Al2TiO5 (aluminum titanium oxide) (space group Pnnm, no. 58) was studied in HSE06, where its calculated E_gap equals 5.64 eV.
Within LDA, VW3Se8 (space group Pmm2) (-1.5% biaxial strain in the (010) plane) is found to have a DOS near EF (about ±0.4 eV) of 0.328 states/eV per atom.
Within LDA, intermetallic Au2Pt7 (space group P-31m, no. 162) is found to have a mean atomic volume of 15.2 Å³ per atom.
Within HSE06, AgAlSnSe4 (space group I-4) is found to have a mean atomic volume of 27.7 Å³ per atom.
Within HSE06, Ti5Ni3 (space group Im-3m) is found to have an E_f of -0.11 eV per atom.
Within PBEsol+D3(BJ), rock-salt HgSe (space group Fm-3m, no. 225) is found to have a mean atomic volume of 22.0 Å³ per atom. When HgSe (F-43m) is measured, the volume is 27.98 Å³/atom (diffraction).
NbCo2Pt (space group Fm-3m) was studied in HSE06, where its magnetic moment equals 0.94 μB per atom.
Within r2SCAN, Sn6S2PoTe3 (space group C2/m, no. 12) (+2.25% [010] uniaxial strain) is found to have a reflectance R at λ = 589 nm of 65.86 %, an absorption index k at 589 nm of 4.700, an index of refraction n for 193 nm light of 1.223 and an absorption index k at 193 nm of 1.518.
TiTaNiCu2 (space group P4/nmm) (-3.6% biaxial strain in the (110) plane) was studied in PBEsol, where its mean atomic volume equals 12.8 Å³ per atom.
SrZnBiF (strontium zinc bismuth fluoride) (space group P4/nmm, no. 129) ((001)-plane biaxial strain: +1.5%, cell clamped out of plane) was studied in Hartree-Fock, where its strain energy Es equals 4.287 meV atom⁻¹ and its avg. in-plane stress (+ = tension) equals 1.679 GPa.
Within HSE06+D3, C8H12S4 (space group P-1, no. 2) is found to have a crystal density of 1.429 g/cm3, an average nearest-neighbor distance of 1.248 Å, a lattice parameter a of 6.628 Å, a length of lattice vector c of 6.958 Å and a mean first-shell distance at the S site of 1.482 Å.
1T'-TaTe2 (space group C2/m) (+3% biaxial strain in the (100) plane) was studied in r2SCAN+D3(BJ), where its DOS near EF (about ±0.2 eV) equals 0.384 states/eV per atom, its strain energy Es equals 9.125 meV atom⁻¹ and its avg. in-plane stress (+ = tension) equals 1.696 GPa.
Within PBEsol, Sc2S3 (space group Fddd) (-1.2% biaxial strain in the (001) plane) (remark: doubtful) is found to have a CBM effective mass of 0.39 m_0.
intermetallic V4Mo3Os2 (space group P-3m1, no. 164) (at p = 8 GPa) was studied in MS1, where its calculated E_gap equals 0.00 eV.
Within PBEsol, Ag3InGa2Se6 (silver indium gallium selenide) (space group C2/m, no. 12) (+4.5% [100] uniaxial strain) is found to have a calculated E_gap of 0.00 eV.
Ga2Hf4GeC (space group P-3m1, no. 164) was studied in WC (remark: doubtful: it includes the strain energy of another functional's geometry), where its E_f equals -0.54 eV per atom.
Bi2O3 (space group P-421c) was studied in HSE06, where its calculated E_gap equals 2.63 eV. When it is measured, the band gap is 2.58 eV (β, tetragonal).
ordered In0.5Ga0.25Al0.25P (space group R3m, no. 160) (biaxial ε∥ = +1.6%, (0001) plane) was studied in GFN1-xTB (tight binding), where its strain energy Es equals 4.755 meV atom⁻¹ and its avg. in-plane stress (+ = tension) equals 1.979 GPa.
intermetallic Pt5Zn3 (space group Cmmm, no. 65) (+1% [001] uniaxial strain) was studied in r2SCAN, where its DOS near EF (about ±0.2 eV) equals 0.501 states/eV per atom, its strain energy Es equals 0.558 meV atom⁻¹ and its tension-positive uniaxial stress equals 1.314 GPa.
intermetallic ZrPdAuIn (space group F-43m, no. 216) (biaxial ε∥ = +1%, (111) plane) was studied in vdW-DF-C09, where its DOS near EF (about ±0.2 eV) equals 0.447 states/eV per atom and its Fermi velocity averaged over the Fermi surface equals 5.729 10⁵ m/s.
Y2Ni4AlGe3 (yttrium nickel aluminum germanide) (space group P-4m2, no. 115) was studied in optPBE-vdW (remark: doubtful: it includes the strain energy of another functional's geometry), where its E_f equals -0.71 eV per atom.
In2CaGe (indium calcium germanide) (space group Fm-3m, no. 225) was studied in HSE06 (remark: without LO-TO splitting), where its highest Γ-point phonon frequency equals 165 1/cm.
intermetallic CoAuAl (space group F-43m, no. 216) was studied in LDA (remark: not the ground state), where its magnetic moment equals 0.48 μB per atom.
LuScGa2O6 (space group P-3) was studied in MACE-MPA-0 (machine-learned potential), where its mean atomic volume equals 11.6 Å³ per atom.